DFT results

compound; symmetry; case; experiment; functional; calculated band gap [eV]
SnGeSeTe; Pm; at 1.5 GPa; -; HSE06@PBE; 0.37
monoclinic SnPbGeSi3N8; Pm, #6; (001) biaxial strain, ε = +2%; -; HSE06@PBE; 2.29
orthorhombic Si2CO6; C222, #21; external pressure of 2.5 GPa; -; HSE06@PBE; 7.96
Sn3PbS2Se2; -; sheet, +4.5% biaxial strain in its plane; -; PBEsol; 1.30
rhombohedral ScAlO3; R32, #155; -; -; PBE0; 7.06
rhombohedral Li2NbBiO6; R3, #146; -; -; mBJ; 2.64
monoclinic ordered In0.5Ga1.5O3; Cm, #8; (010) biaxial strain, ε = -1%; In0.5Ga1.5O3 (alloy, monoclinic beta-Ga2O3 type (dominant), C2/m): band gap = 4.55 eV (film); B3LYP; 3.77
trigonal ordered InTe0.5Se0.25S0.25; P3m1, #156; P3m1 site ordering, fraction of unlike pairs = 25%; -; PBE0@PBE; 0.57